{"formula": "MgMnO2", "sg": "P21/m, No. 11", "xc": "r²SCAN", "atomic volume [Å³/atom]": 10}
{"formula": "Au4Pt3", "sg": "Imm2, No. 44", "xc": "PET-OMat-S (machine-learned potential)", "formation enthalpy [eV per atom]": 0.0}
{"formula": "Na2CdGeO4", "sg": "I-4, No. 82", "xc": "PBEsol", "lowest q = 0 optical phonon frequency ν_opt (minus sign if imaginary) [1/cm]": 123.7, "mean electronic dielectric constant ε_∞": 3.277, "polarization-averaged long-wavelength refractive index": 1.810, "n_e − n_o": 0.061}
{"formula": "ZrTiPd2Cu2Al2", "sg": "P-4m2", "xc": "SevenNet-l3i5 (machine-learned potential)", "formation enthalpy [eV per atom]": -0.6}
{"formula": "BaHgSb2", "sg": "P4/nmm", "xc": "PBEsol", "remark": "doubtful", "density of states N(E) averaged over approximately E_F ± 0.2 eV [states/eV per atom]": 0.216}
{"formula": "Cs3TeO3F3", "sg": "R3, No. 146", "xc": "r2SCAN0", "calculated E_g^dir [eV]": 5.858}
{"formula": "Y3In2N5", "sg": "Immm, No. 71", "xc": "SevenNet-0 (machine-learned potential)", "bulk modulus B_0 [GPa]": 158}
{"formula": "3R-molybdenum diselenide", "case": "under uniaxial strain of -2% in the [0001] direction", "observed": "MoSe2 (P63/mmc): hole mass = 0.6 m_e (monolayer, 80 K, micro-ARPES)", "xc": "r2SCAN+D3(BJ)", "m_h* (harmonic average over directions) [mₑ]": 0.809, "strain-induced change in total energy [meV per atom]": 1.535, "uniaxial stress (tension positive) [GPa]": -1.080}